First-principles data

GGA-PBE predicts that a neutral As vacancy (site 3 of 3) in In6N2As3Sb (P3m1) (36-atom cell, from the pure elements) (remark: doubtful: it includes the strain energy of another functional's geometry) has a formation energy of 0.36 eV. PET-OMat-S (machine-learned potential) gives a substitutional Ag impurity at the Hg site (Ag_Hg) in triclinic Cd2HgZnSe4 (P1) (1 of 4 replaced) a substitution energy of 0.42 eV. GGA-PBE predicts that HfZrCrN3 (I4mm) has a formation energy of -1.26 eV per atom. Experiment gives Mg0.5Zn0.5O (alloy, P63mc) a band gap of 4.5 eV (film). WC gives a substitutional In impurity at the Mg site (In_Mg) in tetragonal ordered Mg0.5Zn0.5O (P4/mmm) (1 of 8 replaced) a calculated widest gap near the Fermi level of 1.230 eV and a calculated gap between filled and empty levels of 0.000 eV. optB86b-vdW gives rhombohedral Ca2N (11-20) (R-3m) (thickness t = 8.9 Å) a calculated band gap of 0.00 eV. GGA-PBEsol gives a substitutional Zr impurity at the Nb site (Zr_Nb) in rhombohedral HfNbCN (R3m) (1 of 7 replaced) a substitution energy of -1.03 eV. GGA-PBEsol predicts that trigonal TaMoN2 (10-10) (P-3m1) (thickness t = 10.0 Å) (remark: doubtful: it includes the strain energy of another functional's geometry) has a surface energy of 2.26 J/m². GGA-PBEsol gives rhombohedral CuZn (11-20) (R-3m) (thickness t = 6.5 Å) a surface energy of 2.01 J/m². GGA-PBE gives a substitutional Ag impurity at the Cu site (Ag_Cu) (site 2 of 2) in orthorhombic Cu3CdAl8 (Cmmm) (1 of 6 replaced) a density of states within about 0.4 eV of the Fermi level of 0.270 states/eV per atom. GGA-PBEsol gives the (110) surface of thortveitite (Sc2Si2O7) (thickness t = 10.2 Å) a mean distance to the nearest neighbour of 1.718 Å, a distance between the film's outermost nuclei of 9.273 Å and a shortest distance between two atoms of 1.626 Å. LDA predicts that rhombohedral Cs2O (11-20) (R-3m) (thickness t = 6.4 Å) has an ionization energy of 2.58 eV. r²SCAN predicts that Li2Zn2AsP (P-4m2) has a bulk modulus of 65 GPa.